Calculated properties

PBEsol predicts that ordered HgS0.5Te0.5 [P-4m2] (biaxially strained by -1% in the (001) plane) has a calculated band gap of 0.00 eV. LDA gives Ru3AgS3 [P63/m] a density of 7.875 g/cm³, a mean distance to the nearest neighbour of 2.421 Å, a lattice constant a of 7.579 Å, a lattice constant c of 4.300 Å and a mean distance from the Ru site to its 11 nearest neighbours of 2.590 Å. Experiment gives CuGaS2 (I-42d) a volume of 18.72 Å³/atom (diffraction). PBE predicts that CuPt-ordered copper gallium disulfide has a volume of 17.9 Å³ per atom. r2SCAN gives CoNi3Si8 [Cmmm] (uniaxially strained by -0.8% along [010]) a volume of 12.7 Å³ per atom. PBEsol gives Ni2PdIn3 [Cmmm] (pressurized to 6 GPa) a volume of 17.1 Å³ per atom. PBEsol+D3(BJ) gives a freestanding sheet of indium(II) telluride (same cell size and shape as InSe) an electron affinity of 3.67 eV. Experiment gives unstrained BaZrO3 (Pm-3m) a volume of 14.73 Å³/atom (diffraction). LDA predicts that cubic BaZrO3 [Pm-3m] (+2.4% uniaxial strain along [111]) has a volume of 14.6 Å³ per atom. PBE gives Pb2HfSnO6 [Pmm2] (biaxially strained by +1% in the (010) plane) an energy relative to the unstrained cell of 1.786 meV/atom and a mean in-plane stress, positive in tension of 2.217 GPa. revPBE predicts that Al2NP [R3m] has a volume of 15.4 Å³ per atom. Experiment gives MnSe (NaCl type, Fm-3m) a band gap of 2.5 eV. HSE06 gives manganese(II) selenide [R-3m] a calculated band gap of 2.51 eV. SCAN predicts that AgInBi2 [P-6m2] (same cell size and shape as AgInSn2) (remark: doubtful) has a density of states within about 0.2 eV of the Fermi level of 0.493 states/eV per atom. LDA gives NiAs-type molybdenum mononitride [P63/mmc] (uniaxially strained by -2.4% along [0001]) a density of states within about 0.2 eV of the Fermi level of 0.435 states/eV per atom, a mean Fermi velocity of 7.161 10⁵ m/s, an energy relative to the unstrained cell of 12.42 meV/atom and a uniaxial stress, positive in tension of -17.66 GPa. PBE predicts that RhCu3 [Cmmm] (-0.75% biaxial strain in the (001) plane) (remark: doubtful) has a mean in-plane stress, positive in tension of -1.716 GPa. Measurements on MgGeN2 (Pna21) find a band gap of 4.28 eV (film, optical transmittance). PBE0@PBE gives MgGeN2 [R3m] a calculated band gap of 2.14 eV. PBE gives ReCu [P4/mmm] a density of 15.26 g/cm³, a mean distance to the nearest neighbour of 2.589 Å, a lattice constant a of 2.589 Å, a lattice constant c of 4.054 Å and a mean distance from the Re site to its 12 nearest neighbours of 2.684 Å. Experiment gives TmAs (Fm-3m) a volume of 23.28 Å³/atom (diffraction). PBEsol predicts that rock salt thulium monoarsenide has a volume of 23.3 Å³ per atom. LDA predicts that WHfTe4 [P3m1] (at 4 GPa) has a density of states within about 0.2 eV of the Fermi level of 0.351 states/eV per atom. PBEsol predicts that a freestanding sheet of ordered WS0.5Se1.5 (uniaxial ΔL/L0 = +0.8% along the in-plane direction orthogonal to a shortest lattice vector) (remark: doubtful) has an electron affinity of 3.78 eV. PBEsol gives PdFe [Pm-3m] (same cell size and shape as CoFe) a mean distance to the nearest neighbour of 2.422 Å and a mean distance from the Pd site to its 8 nearest neighbours of 2.422 Å. r2SCAN gives KYSn2O6 [Amm2] (initial space group Cm) a volume of 13.3 Å³ per atom. LAK predicts that NaLiMn2S4 [Pm] has a net magnetic moment of 1.00 μB per atom. PBEsol predicts that SnCSi2O8 [P3m1] has a formation energy of -1.88 eV per atom. r2SCAN predicts that NiCu2Al [F-43m] (pressurized to 6 GPa) has a density of states within about 0.2 eV of the Fermi level of 0.374 states/eV per atom and a mean Fermi velocity of 8.525 10⁵ m/s. LDA predicts that Hf3SnSe8 [C2/m] has a volume of 23.9 Å³ per atom.